DFT results

okayamalite (Ca2B2SiO7), +1% uniaxial strain along [100] / r²SCAN / volume: 10.2 Å³ per atom [measured: unstrained Ca2B2SiO7 (P-421m): volume 10.19 Å³/atom (diffraction)]
Al2Ni3Cr (No. 65), spins parallel / LDA / volume: 11.3 Å³ per atom
WAs (Cmcm) / PET-OMAD-S (machine-learned potential) / volume: 15.7 Å³ per atom
SiTe2 (silicon ditelluride) (No. 205), +1.6% uniaxial strain along [111] / HISS / volume: 25.3 Å³ per atom
Ga3In2Mg3 (No. 71) / PBEsol / volume: 20.3 Å³ per atom
Heusler Co2MnGe / LDA / volume: 10.9 Å³ per atom
MnBa2Se4 (No. 69) / PBEsol (remark: not the ground state) / volume: 26.8 Å³ per atom
AlGa5P2Sb4 (No. 5), -0.8% biaxial strain in the (001) plane / PET-MAD-S 1.6 (machine-learned potential) / volume: 25.5 Å³ per atom